rev-vdW-DF2 predicts that Mn1 S2 (space group Pa-3) has an E_form of -0.67 eV atom⁻¹. Measurements on Mn1 S2 (hauerite, Pa-3) find a formation enthalpy of -223.8 kJ/mol (298 K).
SevenNet-l3i5 (machine-learned potential) predicts that ordered HgBeS₁.₅Se₀.₅ (space group P3m1) has an E_form of -0.42 eV atom⁻¹.
PBE+U gives Fe5 Gd1 Ge7 (space group Imm2) an E_form of -0.14 eV atom⁻¹.
DFT-LDA predicts that In2Ga3Al3N8 (space group Pm) (remark: doubtful: it includes the strain energy of another functional's geometry) has an E_form of -0.94 eV atom⁻¹.
DFT (PBE) predicts that Ba3 O9 Ru1 Sn1 Zr1 (space group Amm2) has an E_form of -2.39 eV atom⁻¹.
rev-vdW-DF2 predicts that Mo1 Se4 Sn1 (space group P-6m2) has an E_form of -0.28 eV atom⁻¹.
PBE+U predicts that Mn1 O7 Rb2 V2 (space group P-42₁m) has an E_form of -2.39 eV atom⁻¹.
DFT (PBEsol) gives BeS (space group P63/mmc) an E_form of -0.67 eV atom⁻¹. When BeS (zincblende, F-43m) is measured, the formation enthalpy is -56 kcal/mol (298.15 K, solution calorimetry).
r2SCAN meta-GGA predicts that N5 Sc3 Y2 (space group Immm) has an E_form of -2.05 eV atom⁻¹.
PET-OMat-S (machine-learned potential) predicts that Br1 Fe2 P1 (space group R-3m) has an E_form of -0.14 eV atom⁻¹.
revPBE gives Li2PdAl (space group F-43m) an E_form of -0.51 eV atom⁻¹.
DFT (PBEsol) predicts that Ge1 Si1 W1 (space group I4mm) has an E_form of -0.22 eV atom⁻¹.
r2SCAN+D3(BJ) predicts that B1 GaN has an E_form of -0.28 eV atom⁻¹. When GaN (P63mc) is measured, the formation enthalpy is -130 kJ/mol (a quantity whose measured values have been debated).
PBE+U gives As2 Fe1 Li3 O8 (space group C2/c) an E_form of -2.01 eV atom⁻¹.
DFT (PBE) predicts that TaNbS5 (space group Pm) has an E_form of -0.61 eV atom⁻¹.
PET-OMat-S (machine-learned potential) gives Sn1 Te1 (space group Cmcm) (remark: doubtful: it includes the strain energy of another functional's geometry) an E_form of -0.26 eV atom⁻¹. In the lab, Sn1 Te1 (Fm-3m) shows a formation enthalpy of -60.7 kJ/mol, or -0.315 eV/atom (298 K).